SCAN gives a sheet of tungsten(IV) selenide an IP of 5.30 eV.
DFT-LDA gives a sheet of InTe (+1% biaxial strain in its plane) a calculated smallest valence-to-conduction band gap at the same k-point of 1.520 eV.
GGA-PBEsol gives merenskyite (palladium ditelluride) (-1% biaxial strain in the (0001) plane) a density of states within about 0.2 eV of the Fermi energy of 0.480 states/eV per atom, an E_strained − E_unstrained of 1.844 meV atom⁻¹ and an average in-plane stress (tensile positive) of -1.243 GPa.
GGA-PBE gives GeBiInTe4 (I-4m2, no. 119) a mass per unit volume of 6.494 g/cm3, a mean nearest-neighbour distance of 2.954 angstrom, a lattice parameter a of 6.199 angstrom, a c of 12.07 angstrom and an avg. NN distance at the In site (6 neighbors) of 3.049 angstrom.
r2SCAN meta-GGA gives Sr2CrFeO5 (Fmm2, no. 42) a max. atomic spin moment ms of 3.970 μB.
PET-OMAD-S (machine-learned potential) predicts that HfZr2CN2 (P3m1, no. 156) (remark: without LO-TO splitting) has a highest-frequency Γ mode without LO–TO splitting of 602 1/cm.
GGA-PBE gives a sheet of CaSnO2 (+1.6% biaxial strain in its plane) a mean nearest-neighbour distance of 2.159 angstrom, a distance between the outermost atomic planes of 2.039 angstrom, a shortest Sn–X distance (X in the first shell) of 2.118 angstrom and a longest center-to-vertex distance in the Sn coordination polyhedron of 2.364 angstrom.
Tersoff (force field) gives alpha-cristobalite SiO2 (P41212) (+1% biaxial strain in the (110) plane) an E_strained − E_unstrained of 0.656 meV atom⁻¹ and an average in-plane stress (tensile positive) of 0.693 GPa.
PET-OMat-S (machine-learned potential) gives Li2FeCoP2 (P-4m2, no. 115) (remark: without LO-TO splitting) a highest-frequency Γ mode without LO–TO splitting of 403 1/cm.
GGA-PBE gives Ag2AuSn (Pmm2, no. 25) a mass per unit volume of 11.34 g/cm3, a mean nearest-neighbour distance of 2.972 angstrom, a lattice parameter a of 4.893 angstrom, a cell length b of 6.138 angstrom, a c of 5.184 angstrom and an avg. NN distance at the Au site (12 neighbors) of 3.017 angstrom.
GGA-PBEsol predicts that Ba2RuNbO6 (P4/mmm, no. 123) has a mass per unit volume of 7.178 g/cm3, a mean nearest-neighbour distance of 2.148 angstrom, a lattice parameter a of 4.042 angstrom, a c of 7.994 angstrom and an avg. NN distance at the Ru site (6 neighbors) of 2.027 angstrom.
PBE+D3(BJ) gives 1T-platinum(IV) selenide a density of states within about 0.2 eV of the Fermi energy of 0.245 states/eV per atom.
GGA-PBE gives Sc2CdS4 (I-42d, no. 122) a conduction-band effective mass of 0.76 m0.
GGA-PBEsol gives FeCoPtNi (Pmmm, no. 47) (-2% uniaxial strain along [010]) a density of states within about 0.2 eV of the Fermi energy of 0.715 states/eV per atom, a spin polarisation near the Fermi level of -40.12 %, a max. atomic spin moment ms of 2.831 μB, an E_strained − E_unstrained of 2.621 meV atom⁻¹ and a uniaxial tensile stress (negative in compression) of -3.359 GPa.
GGA-PBE predicts that Pb2SnS4 (Ama2, no. 40) (remark: doubtful) has a conduction-band effective mass of 0.80 m0.
GGA-PBEsol predicts that Pd2InP (Pmn21) has an E_f of -0.49 eV/atom.
In experiments on WO3 (phase not stated), the Debye temperature is 380 K (1 to 55 K, calorimetric, heat capacity). MACE-MPA-0 (machine-learned potential) predicts that tetragonal tungstia (P4/nmm, no. 129) has a Debye temperature from elastic constants of 512.8 K.
GGA-PBEsol gives ordered Cd0.5Zn0.5SnO3 (R3, no. 146) an E_f of -1.54 eV/atom.
GGA-PBEsol gives NaCl-type scandium monoarsenide a bulk elastic modulus of 93 GPa.
GGA-PBEsol gives MgLa2TiO6 (P21/c) (+2.25% shear strain between [010] and [100]) a conduction-band effective mass of 2.03 m0.
PET-OMAD-S (machine-learned potential) predicts that Zn5SSe3Te (Imm2) (+0.8% biaxial strain in the (001) plane) has an E_strained − E_unstrained of 0.676 meV atom⁻¹ and an average in-plane stress (tensile positive) of 0.586 GPa.
r2SCAN meta-GGA predicts that Ti2RhGa (Pmmm, no. 47) (remark: doubtful: it includes the strain energy of another functional's geometry) has an E_f of -0.63 eV/atom.
GGA-PBE predicts that CdSn3S4 (R-3m, no. 166) (+3% uniaxial strain along [0001], other dimensions held) has a calculated smallest valence-to-conduction band gap at the same k-point of 0.199 eV.
In the lab, HAlO2 (Cmc21) shows a formation enthalpy of -995.3 kJ/mol, or -2.579 eV/atom (powder, high-temperature oxide-melt calorimetry). MACE-MPA-0+D3(BJ) (machine-learned potential) gives HAlO2 (Cmc21, no. 36) an E_f of -2.53 eV/atom.
PBE+D4 gives In3AlGaP5 (Cm) (on the lattice of In3AlGaAs5) a calculated Eg of 0.54 eV.
As measured, KBr (rocksalt, Fm-3m) has a density of 2.75 g/cm³. GGA-PBEsol gives B2 potassium bromide a mass per unit volume of 3.279 g/cm3, a mean nearest-neighbour distance of 3.395 angstrom, a lattice parameter a of 3.921 angstrom and a shortest K nearest-neighbor distance of 3.395 angstrom.
As measured, unstrained SrTiO3 (Pm-3m) has a volume of 11.85 Å³/atom (diffraction). GGA-PBE gives cubic strontium titanium trioxide (Pm-3m, no. 221) (+2.4% uniaxial strain along [110]) a V/N of 12.3 Å³/atom.
GGA-PBE predicts that a sheet of ordered W0.5Mo0.5S2 has a conduction-band effective mass of 0.40 m0.
rev-vdW-DF2 predicts that Ba2Ni5Ge4 (C2/m, no. 12) (-0.8% biaxial strain in the (010) plane) has a density of states within about 0.4 eV of the Fermi energy of 0.592 states/eV per atom.
r2SCAN meta-GGA predicts that ordered Hf0.75Zr0.25 (Pmm2, no. 25) (+2.4% biaxial strain in the (010) plane, other dimensions held) has a density of states within about 0.2 eV of the Fermi energy of 0.694 states/eV per atom and a mean Fermi speed of 4.028 10⁵ m/s.
Measurements on unstrained SiC (cubic, F-43m) find a smallest direct gap of 6.0 eV (300 K). GW (G₀W₀@PBE) gives 3C-SiC (F-43m) (-1% biaxial strain in the (111) plane) a calculated smallest valence-to-conduction band gap at the same k-point of 5.544 eV.
GGA-PBEsol gives HgS2 (Pa-3, no. 205) a V/N of 21.0 Å³/atom.